First-principles data

When zirconium molybdate (ZrMo₂O₈) (space group Pmn2₁, #31) is calculated with HSE06 with spin-orbit coupling where it matters, at 300 K, the HSE06 electron DOS mass is 0.99 m₀. We ran HSE06 on Mg₃SbN (space group Pm3̄m, #221) and found that its calculated band gap Eg is 1.42 eV. Measurements on Mg3SbN (Pm-3m) find a smallest direct gap of 1.3 eV (film, 295 K, optical absorption onset). When ScHf₅Pd₁₆Si₇ (scandium hafnium palladium silicide) (space group I4mm, #107) is calculated with LDA, the volume is 14.7 Å³ per atom. When Ag₃AuIn₂(SO₄)₆ (space group P1̄, #2) is calculated with r²SCANh, the heat of formation is -1.27 eV/atom. We ran HSE06 (on a learned potential's structures, which DFT didn't relax again where its forces were small, with any size correction from that potential's own relaxations, and in HSE06's lattice) on Sr₂ZnO₃ (strontium zinc oxide) (space group C2/c, #15) (remark: here with no correction for the supercell's size) and found that its HSE06 migration barrier of interstitial Cu along the lowest-energy path is 0.84 eV. When the intermetallic Zr₂W₃Re(101̄1) surface (space group P6₃/mmc, #194) is calculated with r²SCAN, the electron work function is 3.54 eV. When CaY₅Si₆Te₁₈ (space group P1, #1) is calculated with r²SCAN+rVV10, the G is 13 GPa and the modulus of elasticity is 32 GPa. When substitutional arsenic on the selenium site (As_Se) in LiPb₃SiSe₄Cl₃ (space group P6₃, #173) is calculated with r²SCAN, against HSE06's band edges, the donor level below the CBM is 2.14 eV, the acceptor transition level relative to the valence band maximum is 0.93 eV, the ionisation energy of the defect's deepest level with respect to the closer band edge is 0.93 eV and the classical capture barrier height in the configuration coordinate diagram is 1.43 eV. We ran r²SCAN+U on AcRuO₃ (actinium ruthenium oxide) (space group Pnma, #62) and found that its G is 56 GPa and its modulus of elasticity is 151 GPa. When CsBi2CuSe4 (space group Cmc21) is calculated with r²SCAN+rVV10, the K0 is 30 GPa. When Tl₄Al₆SiS₁₃ (space group I4̄c2, #120) is calculated with r²SCAN, the density is 3.65 g cm⁻³ and the energy of cohesion is 4.12 eV/atom. We ran r²SCAN+rVV10, against HSE06's band edges on hydrogen in an interstitial position (Hᵢ) in Cu₃Be₂B₃Te₈ (space group Pc, #7) and found that its H⁺ interstitial formation energy at the valence band edge is 1.75 eV. When V₅Pd₂₅Te₈ (vanadium palladium telluride) (space group I4/m, #87) is calculated with GGA-PBEsol, the heat of formation is -0.25 eV/atom. When intermetallic Y₄Pt₉Al₂₄ (space group Amm2, #38) is calculated with r²SCAN, the volume is 16.9 Å³ per atom. We ran r²SCAN+rVV10 on La₄As₃H₃ (space group I4̄3d, #220) and found that its net magnetization is 0.00 μB/atom. We ran r²SCAN on TiNb₃O₄ (titanium niobium oxide) (space group Pm3̄n, #223) and found that its G is 150 GPa and its modulus of elasticity is 376 GPa. When Ta₄FeSiB₂ (space group I4/mcm, #140) (elements: metals) is calculated with r²SCAN, the minimum anti-site pair energy is 1.46 eV. We ran GGA-PBEsol on the La₂SnSb₂Te₃(001) surface (space group P4/nmm, #129) and found that its electron work function is 4.35 eV. When NaAcOTe (space group P4/nmm) is calculated with DD-RSH-CAM with spin-orbit coupling, the offset of the lowest direct gap above the band gap calculated with DD-RSH-CAM is 0.09 eV. We ran r²SCAN+rVV10 on KTi₉SnSb₁₀ (potassium titanium tin antimonide) (space group P6/mmm, #191) and found that its volume is 24.2 Å³ per atom. When Mg₄FeO₅ (magnesium iron oxide) (space group I4/m, #87) is calculated with r²SCAN+U, the heat of formation is -2.72 eV/atom. When La3O3(O2)2 (space group C2/m) is calculated with r²SCAN, the volume is 15.3 Å³ per atom. We ran r²SCAN on MgCu4Sn (space group F-43m) and found that its K0 is 116 GPa. We ran r²SCAN+rVV10 on thallic sulfide (Tl₂S₃) (space group R3̄m, #166) and found that its density is 7.22 g cm⁻³, its energy relative to competing phases is 125 meV per atom, its energy of cohesion is 2.93 eV/atom and its electronic DOS g(EF) is 0.08 per eV per atom. When CuOsO₄ (copper osmium oxide) (space group I4₁md, #109) is calculated with r²SCAN, the G is 54 GPa and the modulus of elasticity is 147 GPa. We ran r²SCAN on a (100) slab of manganese aluminum (MnAl) (space group Pmma, #51) and found that its electron work function is 4.65 eV. When Cs₂HgSnS₄ (cesium mercury tin sulfide) (space group P1̄, #2) is calculated with r²SCAN+rVV10, the K0 is 11 GPa. When Ca6ZrO8 (space group Fm-3m) is calculated with r²SCAN, the K0 is 108 GPa. When ScRhSe (scandium rhodium selenide) (space group F4̄3m, #216) is calculated with r²SCAN, the heat of formation is -1.17 eV/atom. We ran r²SCAN+rVV10 on Ir2Sb3As3 (space group R-3) and found that its K0 is 128 GPa. When ScInI₆ (scandium indium iodide) (space group P3̄1m, #162) is calculated with HSE06, the calculated band gap Eg is 2.17 eV. We ran r²SCAN on the (10-1) surface of TaNb5Se8 (space group Pm) and found that its specific surface energy is 0.61 J/m^2.